| Compound | Symmetry | System | Method | Result | experiment |
|---|---|---|---|---|---|
| YCuI | P-3m1 | (0001) surface | r2SCAN+rVV10 | workfunction 4.31 eV | - |
| monoclinic NbYO4 | - | - | r²SCAN | net magnetization 0.00 Bohr magnetons per atom | - |
| V6CdCu9K2O26 | #6 | - | r2SCAN+U | V/N 12.3 A^3/atom | - |
| shandite-type Ni3Sn2S2 | R-3m | - | r²SCAN | bulk elastic modulus 82 GPa | - |
| HgCd4Te5 | R3m | - | r2SCAN+rVV10 | V/N 34.6 A^3/atom | - |
| CuPt-ordered Ga2AsP | R3m | - | the RPA on a reaction (on r2SCAN's orbitals) | −ΔE_RPA for O2 uptake 6.44 eV per molecule | - |
| CuFe2Ge2 | #51 | compare: mixture | RPBE | volume V from the Hammer–Hansen–Nørskov functional (RPBE) 13.84 A^3/atom; RPBE formation energy -0.063 eV per atom; RPBE max. site moment 1.76 μ_B | volume = 13.39 Å³/atom (diffraction) |
| MnZrSi | #62 | (013) surface | r²SCAN | surface formation energy 2.14 J/m² | - |
| Ni2Mg2H5 | #123 | (102) surface, nonmagnetic calculation | PBEsol | surface formation energy 0.78 J/m² | - |
| InZnAgSe3 | #8 | - | HSE06+D3 | calculated band gap Eg 1.02 eV | - |
| Ti4Cr2Ge5 | Ibam | (001) surface, no spin | PBEsol | surface formation energy 1.81 J/m² | - |
| ZnCa2Ge3 | #194 | (0001) surface | r²SCAN | surface formation energy 1.10 J/m² | - |
| ordered Cs0.75Na0.25Pb | #63 | - | HSE06 | calculated band gap Eg 0.89 eV | - |
| La3Te4 | I-43d | - | the RPA on formation and cohesion (on r2SCAN's orbitals) | formation energy in the random phase approximation -1.71 eV per atom | - |
| orthorhombic KSCN | - | - | r²SCAN | shear modulus of elasticity 11 GPa; tensile modulus 27 GPa | - |
| ZnSb2O5 | #61 | - | AMSET (on r2SCAN's bands) | μe in the photovoltaic cell 46.2 cm²/(V s); μh in the photovoltaic cell 2.8 cm²/(V s) | - |
| Zr3Te2 | I4/mmm | - | the RPA on formation and cohesion (on r2SCAN's orbitals) | atomisation energy per atom within the random phase approximation (RPA) 5.27 eV per atom | - |
| Sn3Co | #64 | nonmagnetic calculation | r2SCAN+rVV10 | volumetric mass density 8.49 g cm⁻³; cohesive energy 3.80 eV per atom; DOS(EF) 0.371 per eV per atom | - |
| half-Heusler SnPtZr | - | - | r²SCAN | relative total energy ΔE of the ZrBeSi-type polymorph 331 meV per atom | - |
| Fe5ZrSi3 | #176 | - | r²SCAN | ΔHf -0.34 eV per atom | - |
| Fe2Lu2Cl | #194 | - | r²SCAN | V/N 19.7 A^3/atom | - |
| ZrFeF6 | #2 | - | PBEsol+DMFT at 600 K, paramagnetic | maximum root-mean-square z component of the instantaneous local moment in DMFT 3.93 μ_B; maximum persistent local moment μ_loc (one Cartesian component, paramagnetic DMFT) 3.92 μ_B; paramagnetic DFT+DMFT gap 3.0 eV | - |
| chalcopyrite ZnSiAs2 | #122 | - | the relaxation of a second structure type (r2SCAN) | DFT band gap change on transformation to the α-NaFeO2-type structure -1.43 eV; V(α-NaFeO2 type)/V(original phase) − 1 -17.4 % | - |
| Al7Ag4La2Ca | #71 | - | r²SCAN | net magnetization 0.00 Bohr magnetons per atom | - |